delafossite CuGaO2 (R-3m), uniaxially strained by +3.6% along [0001] by MS2 => electron effective mass m* 0.43 mₑ
ZrRuPtSi2 (I-4m2) by PET-OMat-S (machine-learned potential) (remark: without LO-TO splitting) => highest Γ-point phonon frequency 532 cm^-1
L12 TiPd3, uniaxially strained by -1.6% along [001] by PBEsol => density 10.59 g/cm³, average nearest-neighbour interatomic distance 2.721 Å, minimum first-shell distance around Ti 2.721 Å, longest Ti–X distance (X = first-shell neighbor) 2.750 Å, average transverse strain 0.583 %
c-BAs, -2.4% (111) biaxial strain by r2SCAN => electron effective mass m* 0.30 mₑ
InAlPSb (P3m1) by LAK (remark: doubtful: it includes the strain energy of another functional's geometry) => enthalpy of formation -0.25 eV per atom
TaTiMo (I4mm) by PBEsol => lowest Γ-point phonon frequency excluding acoustic modes (imaginary reported as negative) 138.2 cm^-1
Zr2VN3 (P-3m1) by r2SCAN (remark: doubtful) => calculated energy band gap 0.00 eV
LaAuGe (P63mc), -1.5% biaxial strain in the (0001) plane by r2SCAN+SOC (remark: doubtful) => average DOS within approximately ±0.2 eV of the Fermi level 0.323 states/eV per atom
B20 RuSi by PET-OMAD-S (machine-learned potential) => aggregate compressional wave velocity V_P 6.241 km s⁻¹, speed of sound (shear waves, polycrystal) 3.301 km s⁻¹, Debye temperature from elastic wave velocities 468.7 K
SrCa3 (Pm-3m) by PBEsol => bulk modulus K 16 GPa
ordered Mg0.5Zn0.5O (P3m1), uniaxially strained by +4.5% along [0001] by PBEsol => lowest Γ-point phonon frequency excluding acoustic modes (imaginary reported as negative) 124.6 cm^-1, average lattice thermal conductivity at room temperature 41.07 W/(m K), phonon thermal conductivity κ_ph in the plane normal to c at room temperature 46.09 W/(m K), κ_L,c(300 K) 31.02 W/(m K), average κ_L at room temperature (isotopically pure) 44.39 W/(m K)
galena (PbS), +3% (111) biaxial strain, out-of-plane dimension fixed by PW91 => strain-induced change in total energy 16.78 meV atom⁻¹, average in-plane stress (σ_xx + σ_yy)/2 (tensile > 0) 3.199 GPa
LaAg (Pm-3m), lattice parameters set to ScAg values by r2SCAN => average DOS within approximately ±0.2 eV of the Fermi level 0.923 states/eV per atom, mean Fermi speed 6.066 10⁵ m/s, Drude plasma energy ħω_p averaged over directions 7.288 eV, directionally averaged resistivity–mean free path product 6.591 10⁻¹⁶ Ω m²
β-Sn (I41/amd) by PBE => average DOS within approximately ±0.2 eV of the Fermi level 0.466 states/eV per atom, mean Fermi speed 12.93 10⁵ m/s
Cd2HgS2Se (I-4m2) by GLLB-SC => hole eff. mass (directional harmonic avg.) 0.233 mₑ
Mg2GeO4 (Fd-3m), +2.25% (001) biaxial strain, out-of-plane dimension fixed by HSE06@PBE => calculated direct gap E_g,dir 4.765 eV; vs measured: Mg2GeO4 (spinel, Fd-3m): optical gap = 5.1 eV (film, spectroscopic ellipsometry)
CsCl-type ScRh by PET-OMAD-S (machine-learned potential) => polycrystalline shear modulus in the Voigt-Reuss-Hill approximation 50.32 GPa, polycrystalline Young's modulus (Hill) 134.7 GPa, single-crystal elastic constant C11 193.7 GPa, single-crystal elastic constant C12 112.2 GPa, single-crystal elastic constant C44 57.92 GPa, Hill-averaged Poisson ratio 0.339
B1 RbI by rev-vdW-DF2 => atomic volume 49.5 Å³ per atom; vs measured: volume = 49.21 Å³/atom (diffraction)
chalcopyrite LiGaTe2 (I-42d) by PBEsol+D3(BJ) => calculated energy band gap 1.76 eV; vs measured: band gap = 2.41 eV (chalcopyrite, single crystal, 298 K)
Sr2N (R-3m), lattice parameters set to Ca2N values by PBE => average DOS within approximately ±0.2 eV of the Fermi level 0.363 states/eV per atom, mean Fermi speed 4.105 10⁵ m/s
AgMo3 (P4/mmm) by r2SCAN => bulk modulus K 184 GPa
TiCoCu2 (P4mm) by PBE (remark: doubtful: it includes the strain energy of another functional's geometry) => enthalpy of formation -0.09 eV per atom
B2 ZrRu by LAK => bulk modulus K 174 GPa
wurtzite BP (P63mc) by PBEsol => enthalpy of formation -0.43 eV per atom; vs measured: BP (F-43m): formation enthalpy = -115 kJ/mol (give or take 0.024, from β-rhombohedral boron and white phosphorus, at 298 K, by fluorine combustion calorimetry)